SrMgAsH in #156; DFT-LDA (remark: doubtful: it relaxed to a cell whose proportions differ from the given one's by over 8%; without LO-TO splitting); highest-frequency Γ mode without LO–TO splitting 813 1/cm
CdPb3S3Se in #47; PET-OMAD-S (machine-learned potential) (remark: without LO-TO splitting); highest-frequency Γ mode without LO–TO splitting 200 1/cm
TiVW2 in #123; SevenNet-l3i5 (machine-learned potential) (remark: without LO-TO splitting); highest-frequency Γ mode without LO–TO splitting 236 1/cm
Ba4PI4Br in #12, +1.6% biaxial strain parallel to (100), zero out-of-plane strain; DFT (r2SCAN) (remark: without LO-TO splitting); highest-frequency Γ mode without LO–TO splitting 201 1/cm
EuRhGa in #129; DFT (PBEsol) (remark: without LO-TO splitting); highest-frequency Γ mode without LO–TO splitting 231 1/cm
thallium hafnium bromide in #12; PET-MAD-S 1.6 (machine-learned potential) (remark: without LO-TO splitting); highest-frequency Γ mode without LO–TO splitting 205 1/cm
Sc2ZnIn in Fm-3m; DFT (PBEsol) (remark: without LO-TO splitting); highest-frequency Γ mode without LO–TO splitting 218 1/cm
CsRbSr2Bi2 in P4mm; DFT (PBEsol) (remark: without LO-TO splitting); highest-frequency Γ mode without LO–TO splitting 127 1/cm
NaCaAsO4 in #82; DFT (PBEsol) (remark: without LO-TO splitting); highest-frequency Γ mode without LO–TO splitting 800 1/cm
KZn2AlO4 in #121; MACE-MPA-0 (machine-learned potential) (remark: without LO-TO splitting); highest-frequency Γ mode without LO–TO splitting 686 1/cm
Ti4CN2 in #139; PET-OMat-S (machine-learned potential) (remark: without LO-TO splitting); highest-frequency Γ mode without LO–TO splitting 731 1/cm
Hf4CN3 in #139; DFT (PBEsol) (remark: without LO-TO splitting); highest-frequency Γ mode without LO–TO splitting 610 1/cm
MgS2O6 in #146; optB88-vdW (remark: without LO-TO splitting); highest-frequency Γ mode without LO–TO splitting 1122 1/cm
La6BiPSe4 in #12; PET-OMat-S (machine-learned potential) (remark: without LO-TO splitting); highest-frequency Γ mode without LO–TO splitting 231 1/cm
BePb2S3 in #71; MACE-MPA-0 (machine-learned potential) (remark: without LO-TO splitting); highest-frequency Γ mode without LO–TO splitting 279 1/cm
Ga4Se3S in Cm; HSE06+D3(BJ) (remark: without LO-TO splitting); highest-frequency Γ mode without LO–TO splitting 339 1/cm [experiment: Ga4Se3S (alloy, P-6m2): highest zone-centre phonon = 324.9 cm⁻¹ (300 K, Raman scattering)]
Sn7C in #25, uniaxial strain ε = +1.5% along [001]; DFT-LDA (remark: without LO-TO splitting); highest-frequency Γ mode without LO–TO splitting 503 1/cm
Ba2PdAuP2 in #187, P = 2 GPa; hybrid DFT (HSE06) (remark: without LO-TO splitting); highest-frequency Γ mode without LO–TO splitting 256 1/cm
ZnTlAlSe3Te in #1, -1% biaxial strain parallel to (001); DFT (r2SCAN) (remark: without LO-TO splitting); highest-frequency Γ mode without LO–TO splitting 355 1/cm
carbon disulfide in #64, P = 3 GPa; PET-OMAD-S+D3(BJ) (machine-learned potential) (remark: doubtful: it relaxed to a cell whose proportions differ from the given one's by over 8%; without LO-TO splitting); highest-frequency Γ mode without LO–TO splitting 1554 1/cm [experiment: CS2 (Cmce) at ambient pressure: highest zone-centre phonon = 1530 cm⁻¹ (ATR infrared)]
Zr3SeS5 in #146, +0.5% biaxial strain parallel to (0001); PET-OMAD-S+D3(BJ) (machine-learned potential) (remark: without LO-TO splitting); highest-frequency Γ mode without LO–TO splitting 333 1/cm
CsInS2 in #119; DFT (r2SCAN) (remark: without LO-TO splitting); highest-frequency Γ mode without LO–TO splitting 287 1/cm
BaAg2PtSi in #107; hybrid DFT (HSE06) (remark: without LO-TO splitting); highest-frequency Γ mode without LO–TO splitting 350 1/cm
SrMgSi in P42/mmc; DFT-LDA (remark: without LO-TO splitting); highest-frequency Γ mode without LO–TO splitting 270 1/cm